1. HfN in R3̄m, #166: r2SCAN meta-GGA cell volume per atom 11.6 Å³/atom [measured: HfN (Fm-3m): volume = 11.53 Å³/atom (diffraction)]
2. K2Cu2Cd(CN)6 in Cm: r2SCAN meta-GGA computed VBM–CBM gap 3.07 eV
3. CdSi₅P₅Cl₂ in P3m1, #156: r²SCAN+rVV10 magnetization M 0.00 μ_B/atom
4. RbLi2Sb in Fm-3m: HSE06 hybrid DFT computed VBM–CBM gap 1.69 eV
5. La₂BiAs in R3̄m, #166: r2SCAN meta-GGA formation energy per atom -1.55 eV/atom
6. Cs₂NaCeI₆ in Fm3̄m, #225: GGA-PBEsol PBEsol band gap excluding f states (at the Hubbard-I valence) 3.0 eV
7. SrSnN₂ in I4̄2d, #122: AFQMC on cohesion (with the RPA's size correction) E_coh (AFQMC) 4.19 eV/atom, relative correlation contribution to the cohesive energy 55 %
8. CsZnAuS₂ in Cmme, #67: HSE06 hybrid DFT computed VBM–CBM gap 2.73 eV
9. SrYbF₄ in I4₁/amd, #141: r2SCAN meta-GGA magnetization M 0.00 μ_B/atom
10. TbBS₃ in P6₃/m, #176: r2SCAN meta-GGA cell volume per atom 22.8 Å³/atom [measured: TbBS3 (Pna21): volume = 19.09 Å³/atom (298 K, diffraction)]
11. CsNaVSe₃ in Cmcm, #63: r²SCAN+rVV10 mass density 4.23 g/cm3, E_compound − E_competing phases 27 meV/atom, E_coh 3.67 eV/atom
12. CsRbBa2Sb2 in Pmn21: r²SCAN+rVV10 formation energy per atom -1.00 eV/atom
13. Cs₂AgH in R3̄m, #166: r²SCAN+rVV10 formation energy per atom -0.01 eV/atom
14. hexagonal RbMnCl₃ in P6₃/mmc, #194: r²SCAN+rVV10 maximal altermagnetic spin-splitting energy 0.01 eV, stabilization energy of the best altermagnetic state over the best non-altermagnetic state 10.3 meV per magnetic atom
15. wurtz-stannite Cu₂CdSiS₄: r²SCAN+rVV10 cell volume per atom 18.9 Å³/atom [measured: volume = 19.24 Å³/atom (diffraction)]
16. Tl₂O₃ in Fddd, #70: r2SCAN meta-GGA magnetization M 0.00 μ_B/atom